Crystal  Symmetry  Case  Theory  Remark  Result  expt.
rhombohedral BaSr₂La₄O₉  #146  -  r²SCAN  -  average volume per atom 18.9 Å³ per atom  -
tetragonal RhAg₂In  #123  neutral silver vacancy (V_Ag), simulation box of 32 atoms  WC  -  DOS within ~0.4 eV of E_F 0.309 states/eV per atom  -
orthorhombic antiperovskite Sr₃SiO(100) surface  -  7.1 Å thick layer  HSE06  -  computed bandgap 0.50 eV  bulk Sr3SiO (Pnma): band gap 0.84 eV (powder, diffuse reflectance)
tetragonal TiV₅Sb₂  #115  neutral vanadium vacancy (Vac_V) (site 1 of 2), simulation box of 32 atoms  HSE12s  -  DOS within ~0.4 eV of E_F 0.551 states/eV per atom  -
monoclinic Sn₃S₄Se₂  #12  -  r2SCAN+D3(BJ)  -  heat of formation -0.53 eV atom⁻¹  -
BaOs4Sb12  Im-3  neutral Os vacancy, 34-atom cell, from the pure elements  LDA  doubtful: it includes the strain energy of another functional's geometry  E_f 1.07 eV  -
BaAu2Si  I41/amd  (110) surface, 3.8 Å film  MS-B86bl  -  computed bandgap 0.20 eV  -
Cd3STe2  Imm2  (010) surface, 13.3 Å film  HSE06  -  conduction band minimum below the vacuum level 3.98 eV  -